C4H7N3O5S (Cc): calculated and measured properties

Volume
- experiment: 9.59 Å³/atom (120 K, diffraction)
- calculated, r²SCAN+rVV10: 9.24 Å³/atom
- calculated, r²SCAN+D4: 9.44 Å³/atom